First-principles data

A neutral Cd-on-Zn antisite in CdHg2ZnTe4 (space group I-4) (32-atom cell) was studied in PBE0+D3(BJ), where its calculated widest gap near the Fermi level equals 1.514 eV and its calculated gap between filled and empty levels equals 1.514 eV.
Within DFT (PBE), Hf3ZrO8 (space group P-4m2) is found to have a calculated widest gap near the Fermi level of 4.304 eV and a calculated gap between filled and empty levels of 4.304 eV.
InGa3N4 (space group P63mc) was studied in DFT (PBEsol), where its calculated widest gap near the Fermi level equals 1.123 eV and its calculated gap between filled and empty levels equals 1.123 eV. Experiment gives InGa3N4 (alloy, P63mc) a band gap of 2.55 eV (film, 105 nm, 295 K, optical transmission).
Si substituting for Ga (site 2 of 3) in InGa3O6 (space group Cm) (16.7% Si) was studied in PBE+D3(BJ), where its calculated widest gap near the Fermi level equals 1.547 eV and its calculated gap between filled and empty levels equals 0.000 eV. Experiment gives (In0.25Ga0.75)2O3 (alloy) a band gap of 4.55 eV (film).
Within TPSS, Cl substituting for O in rutile GeO2 (space group P42/mnm) (1 in 16) is found to have a calculated widest gap near the Fermi level of 0.979 eV and a calculated gap between filled and empty levels of 0.000 eV. As measured, undoped GeO2 (rutile, P42/mnm) has a band gap of 4.68 eV (10 K, optical absorption).
A Pb_Sb center in SbSBr (space group Pnma) (12.5% Pb) was studied in HSE06+D3(BJ), where its calculated widest gap near the Fermi level equals 2.033 eV, its calculated gap between filled and empty levels equals 0.000 eV, its net spin moment of the cell equals 0.994 μB and its largest spin moment on one atom equals 0.142 μB. As measured, undoped SbSBr (Pnma) has a band gap of 2.22 eV.
An O_i[0] center in ZrSiC2 (space group R3m) (64-atom cell) was studied in HSE06@PBE, where its calculated widest gap near the Fermi level equals 1.775 eV and its calculated gap between filled and empty levels equals 1.775 eV.
An I_S center (next to 3 Sn) in TiSn3S8 (space group R-3m) (12.5% I) was studied in rSCAN, where its calculated widest gap near the Fermi level equals 0.470 eV and its calculated gap between filled and empty levels equals 0.000 eV.
Within PW91, an In_Mg center (site 1 of 2) in Mg2SnSiN4 (space group I-4) (under +3% of biaxial strain in the (001) plane, 25% In) is found to have a calculated widest gap near the Fermi level of 1.317 eV and a calculated gap between filled and empty levels of 0.000 eV.
A Sb_Ga[0] center in InGaAl2Sb4 (space group Pm) (32-atom cell) was studied in HSE06@PBE, where its calculated widest gap near the Fermi level equals 0.423 eV and its calculated gap between filled and empty levels equals 0.423 eV.
A Se_W[0] center in WMoSe4 (space group P-6m2) (24-atom cell) was studied in PBE+D3(BJ), where its calculated widest gap near the Fermi level equals 0.313 eV and its calculated gap between filled and empty levels equals 0.000 eV. When Mo0.5W0.5Se2 (monolayer, P63/mmc) is measured, the optical gap is 1.63 eV (monolayer, 12 K, photoluminescence).
A Cl_O center (site 5 of 6) in Ba3HfTi2O9 (space group Pmm2) (1 in 18) was studied in r2SCAN meta-GGA, where its calculated widest gap near the Fermi level equals 2.715 eV and its calculated gap between filled and empty levels equals 0.000 eV.
Within HSE03, Pb2SSe (space group R-3m) is found to have a calculated widest gap near the Fermi level of 0.879 eV and a calculated gap between filled and empty levels of 0.879 eV. Experiment gives PbS0.5Se0.5 (alloy, Fm-3m) a band gap of 0.33 eV (300 K).
A N_O center (next to 2 Ga and 2 In) in InGaO3 (space group R32) (16.7% N) was studied in revPBE, where its calculated widest gap near the Fermi level equals 0.548 eV and its calculated gap between filled and empty levels equals 0.259 eV. In experiments on undoped InGaO3 (β-Ga2O3 type, C2/m), the band gap is 3.3 eV (approximate).
MgSnP2 (space group I-42d) was studied in DFT (PBE), where its calculated widest gap near the Fermi level equals 1.191 eV and its calculated gap between filled and empty levels equals 1.191 eV.
ScGaN2 (space group R-3m) was studied in PW91, where its calculated widest gap near the Fermi level equals 1.517 eV and its calculated gap between filled and empty levels equals 1.517 eV.
A Ge_Hf[0] center in GeHfO4 (space group P63mc) (36-atom cell) was studied in HSE06@PBE, where its calculated widest gap near the Fermi level equals 5.877 eV and its calculated gap between filled and empty levels equals 5.877 eV.
Ta substituting for Nb in sulvanite Cu3NbS4 (space group P-43m) (1 in 4) was studied in HSEsol, where its calculated widest gap near the Fermi level equals 2.594 eV and its calculated gap between filled and empty levels equals 2.594 eV.
A V_Rb[0] center in cubic perovskite RbMgF3 (35-atom cell) was studied in DFT (PBE), where its calculated widest gap near the Fermi level equals 6.960 eV and its calculated gap between filled and empty levels equals 0.000 eV.
A neutral O vacancy (4-fold site) in M'-YTaO4 (space group P2/c) (24-atom cell) was studied in HSE06 hybrid DFT, where its calculated widest gap near the Fermi level equals 2.803 eV and its calculated gap between filled and empty levels equals 2.176 eV. In the lab, YTaO4 (P2/c) shows an optical gap of 5.1 eV (at an unstated temperature, from absorption and luminescence, on a powder).
Within PBE0, Na2La2Si3O10 (space group I4/mmm) is found to have a calculated widest gap near the Fermi level of 5.188 eV and a calculated gap between filled and empty levels of 5.188 eV.
A Ti_Ba[0] center in Ba2ZrTiO6 (space group Fm-3m) (30-atom cell) was studied in DFT (PBEsol) (remark: doubtful: the moment doesn't fit the electron count, so bands are partly filled on this k-mesh), where its calculated widest gap near the Fermi level equals 2.412 eV and its calculated gap between filled and empty levels equals 0.000 eV. Experiment gives undoped Ba2ZrTiO6 (alloy, Pm-3m) a band gap of 3.3 eV (diffuse reflectance).
Within HSE06 hybrid DFT, ZrTiS4 (space group P-3m1) is found to have a calculated widest gap near the Fermi level of 0.788 eV and a calculated gap between filled and empty levels of 0.788 eV.
Within HSE06 hybrid DFT, CoF2 (space group P42/mnm) (under -1.6% of biaxial strain in the (001) plane) is found to have a calculated widest gap near the Fermi level of 4.854 eV, a calculated gap between filled and empty levels of 4.854 eV and a largest spin moment on one atom of 2.624 μB. When unstrained CoF2 (P42/mnm) is measured, the ordered moment is 2.57 μB (for Co, at a low temperature).
Within PBE+D3(BJ), a neutral As vacancy (site 4 of 5) in In6AlP2As5 (space group P1) (28-atom cell) is found to have a calculated widest gap near the Fermi level of 0.336 eV and a calculated gap between filled and empty levels of 0.000 eV.
A B_Si center (next to 3 Ge and 1 Si) in SiGe (space group P3m1) (1 in 12) was studied in r2SCAN meta-GGA, where its calculated widest gap near the Fermi level equals 0.613 eV and its calculated gap between filled and empty levels equals 0.000 eV. When Si0.5Ge0.5 (alloy, amorphous) is measured, the optical gap is 1.43 eV (film, hydrogenated a-Si,Ge:H, about 50 at.% Ge, magnetron sputtered, Tauc plot).
A S_i[0] center in TiSn3S7Se (space group Cm) (24-atom cell) was studied in PBEsol0, where its calculated widest gap near the Fermi level equals 1.718 eV and its calculated gap between filled and empty levels equals 1.718 eV.
A Cl_Te center (site 1 of 2) in W2SSeTe2 (space group P3m1) (1 in 8) was studied in DFT-LDA, where its calculated widest gap near the Fermi level equals 0.238 eV and its calculated gap between filled and empty levels equals 0.000 eV.
Within DFT (PBE), a neutral O vacancy (site 8 of 10) in Ta3NbO10 (space group Pm) (28-atom cell) is found to have a calculated widest gap near the Fermi level of 1.680 eV and a calculated gap between filled and empty levels of 0.278 eV.
A V_P[0] center (site 2 of 3) in In5AlP6 (space group P-4m2) (24-atom cell) was studied in revPBE+D3(BJ) (remark: doubtful: the moment doesn't fit the electron count, so bands are partly filled on this k-mesh), where its calculated widest gap near the Fermi level equals 0.501 eV and its calculated gap between filled and empty levels equals 0.000 eV.
Within DFT (PBEsol), Ge3Si5 (space group R3m) is found to have a calculated widest gap near the Fermi level of 0.477 eV and a calculated gap between filled and empty levels of 0.477 eV.
Within DFT (PBEsol), a V_Al[0] center (site 3 of 3) in GaAl3O6 (space group Cm) (30-atom cell) is found to have a calculated widest gap near the Fermi level of 3.868 eV and a calculated gap between filled and empty levels of 0.000 eV. Experimentally, GaAl3O6 (alloy, R-3c) has a band gap of 7.88 eV (film, XPS energy-loss onset).